1T-SnSe2 [P-3m1], +0.5% uniaxial strain along [1-100] by LDA+SOC → theoretical E_g^dir 0.571 eV; vs experimental value: unstrained SnSe2 (P-3m1): smallest direct gap 1.62 eV (optical measurement)
ordered WS₁.₇₅Se₀.₂₅ [Pm, #6], -2.4% (001) biaxial strain by HSE06@PBE → theoretical E_g^dir 1.674 eV